Crystal & Space group & System & Functional & Remark & Result & measured \\
\hline
CaFeNbO$_5$ & Cc, No. 9 & - & PBE+U & - & maximum atom-resolved spin moment 4.210 μB & - \\
SrNi2Ge2 & I4/mmm & - & vdW-DF-cx & - & volume per atom 17.4 Å^3/atom & - \\
Al$_5$As$_6$Ga & Pmm2, No. 25 & under uniaxial strain of +1% in the [010] direction & GGA-PBEsol & - & d$_{max}$ from As to its first coordination shell 2.469 angstrom; mean lateral strain ε$_{lat}$ -0.256 % & - \\
N$_2$TaTi & P$\bar{6}$m2, No. 187 & - & r²SCAN & - & calculated E$_{gap}$ 0.00 eV & - \\
SnSi3O8 & P-4m2 & - & GGA-PBEsol & - & ΔE$_f$ -2.40 eV atom⁻¹ & - \\
Al$_2$B$_3$GaN$_6$ & P3m1, No. 156 & +3% shear deformation between [11$\bar{2}$0] and [1$\bar{1}$00] & AM05 & - & calculated direct band gap 3.603 eV & - \\
NbO$_8$Ti$_2$V & Cm, No. 8 & - & r²SCAN & - & volume per atom 12.4 Å^3/atom & - \\
Cl$_6$Rb$_2$ScTl & Fm$\bar{3}$m, No. 225 & - & GGA-PBE & - & volume per atom 34.3 Å^3/atom & - \\
Al$_2$GaPtRu$_2$ & Cmmm, No. 65 & at 7.5 gigapascals & GGA-PBE & - & d$_{max}$ from Ga to its first coordination shell 2.599 angstrom; relative change in volume ΔV/V$_0$ -3.383 % & - \\
CoCu$_2$Pt$_3$ & P3m1, No. 156 & -4.5% (11$\bar{2}$0) biaxial strain & EAM (force field) & - & elastic strain energy 44.78 meV per atom; half-trace of the in-plane stress tensor (compression negative) -12.03 GPa & - \\
ordered Se$_{1.5}$S$_{5.5}$As & P$\bar{1}$, No. 2 & under uniaxial strain of -1.6% in the [001] direction & PBE+D3(BJ) & - & d$_{max}$ from As to its first coordination shell 2.255 angstrom; mean lateral strain ε$_{lat}$ 0.223 % & - \\
chalcopyrite As$_2$BeSi & - & - & GGA-PBE & - & volumetric mass density 4.009 g cm⁻³; avg. NN distance r$_{NN}$ 2.296 angstrom; a-axis lattice constant 5.371 angstrom; length of lattice vector c 10.73 angstrom; Be-site bond length averaged over the 4 nearest neighbours 2.266 angstrom & - \\
rock-salt lead(II) telluride & Fm$\bar{3}$m, No. 225 & - & WC & - & volume per atom 33.3 Å^3/atom & volume 33.36 Å³/atom (120 K, diffraction) \\
Cu2FeO3 & Pc & - & PBE+U & - & maximum atom-resolved spin moment 4.250 μB & - \\
AlAs$_2$In$_2$N & I$\bar{4}$m2, No. 119 & - & GGA-PBE & - & incompressibility 71 GPa & - \\
thallium gallium ditelluride & I4/mcm, No. 140 & under uniaxial strain of -1.5% in the [001] direction & GGA-PBEsol & - & lowest optical-branch frequency at the BZ center (negative for an imaginary mode) 23.71 cm^-1 & - \\
hafnium orthosilicate & I4$_1$/amd, No. 141 & under uniaxial strain of +1.2% in the [100] direction & optB88-vdW & - & calculated direct band gap 5.389 eV & - \\
Fe$_6$NiPt & P4/mmm, No. 123 & - & GGA-PBEsol & - & density of states within about 0.2 eV of the Fermi energy 1.002 states/eV per atom; degree of spin polarisation around E$_F$ -56.18 %; maximum atom-resolved spin moment 2.684 μB & - \\
HfS$_8$Sn$_3$ & P4/mmm, No. 123 & at 5 gigapascals & PET-OMat-S (machine-learned potential) & - & volume per atom 20.8 Å^3/atom & - \\
PbGe & P63mc & - & SevenNet-l3i5 (machine-learned potential) & - & G$_{Hill}$ 4.13 GPa; Young's modulus (Voigt–Reuss–Hill average) 11.91 GPa; second-order elastic constant C$_{11}$ 39.66 GPa; second-order elastic constant C$_{12}$ 30.07 GPa; second-order elastic constant C$_{13}$ 31.43 GPa; second-order elastic constant C$_{33}$ 36.30 GPa & - \\
tricobalt boride & P$\bar{3}$m1, No. 164 & - & PET-OMat-S (machine-learned potential) & - & incompressibility 196 GPa & - \\
Fe2Rh3In & P-3m1 & +1% biaxial strain in the (11-20) plane & r²SCAN & - & magnetic moment 1.48 μB/atom & - \\
Se8VWZr2 & - & nanosheet, on the lattice of Zr2VWS8 & GGA-PBE & doubtful & maximum atom-resolved spin moment 1.585 μB & - \\
ordered Sc$_{0.5}$In$_{0.5}$N & R$\bar{3}$m, No. 166 & +2.4% biaxial strain in (0001), no Poisson relaxation & PET-OMAD-S (machine-learned potential) & without LO-TO splitting & highest phonon wavenumber at q = 0 (without LO–TO splitting) 540 cm^-1 & - \\
ordered Cd$_{0.5}$Mg$_{0.5}$Cl$_2$ & - & 2D sheet & LDA (VWN)+SOC & - & calculated E$_{gap}$ 3.87 eV & - \\
Hf3CoPd2Ge3 & Amm2 & - & SevenNet-0 (machine-learned potential) & - & lowest optical-branch frequency at the BZ center (negative for an imaginary mode) 53.17 cm^-1 & - \\
ordered Si$_{0.5}$Ge$_{0.5}$ & Pmma, No. 51 & -3% (100) biaxial strain & PET-OMAD-S (machine-learned potential) & - & elastic strain energy 19.44 meV per atom; half-trace of the in-plane stress tensor (compression negative) -4.871 GPa & - \\
AlN$_3$ScY & Amm2, No. 38 & - & GGA-PBE & doubtful & directional harmonic mean hole mass ⟨1/m$_h$*⟩⁻¹ 0.393 m₀ & - \\
rhombohedral Al4C3 & R-3m & - & HSE & - & calculated E$_{gap}$ 2.16 eV & band gap 2.0 eV (approximate value) \\
RbKMnF4 & I4mm & +3% biaxial strain in the (100) plane & GGA-PBE & - & length of lattice vector c 14.13 angstrom; volumetric mass density 3.228 g cm⁻³; avg. NN distance r$_{NN}$ 2.345 angstrom; minimum distance from F to its nearest neighbors 2.107 angstrom; d$_{max}$ from F to its first coordination shell 2.209 angstrom; ε$_{zz}$ (z normal to the (100) plane) -1.719 % & - \\
hafnium nitride bromide & - & 2D sheet & SCAN & - & ionization potential 6.57 eV & - \\
La3AlGe & Pm-3m & - & PET-OMat-S (machine-learned potential) & without LO-TO splitting & highest phonon wavenumber at q = 0 (without LO–TO splitting) 201 cm^-1 & - \\